Calculated properties

We ran DFT-PBEsol on ZnNb2Se6 in P4_2/mnm, no. 136 (at 6 gigapascals) and found that its cell volume per atom is 21.8 Å³ per atom.
We ran DFT-PBEsol on GeSi2 in P-3m1 and found that its cell volume per atom is 20.9 Å³ per atom.
We ran PBE+U on cubic PbHfO3 in Pm-3m, no. 221 and found that its cell volume per atom is 14.5 Å³ per atom. Experiment gives PbHfO3 (Pbam) a volume of 13.97 Å³/atom (diffraction).
We ran DFT-PBE on LiAgSe in P4/nmm (+1% biaxial strain in the (001) plane) and found that its cell volume per atom is 18.6 Å³ per atom.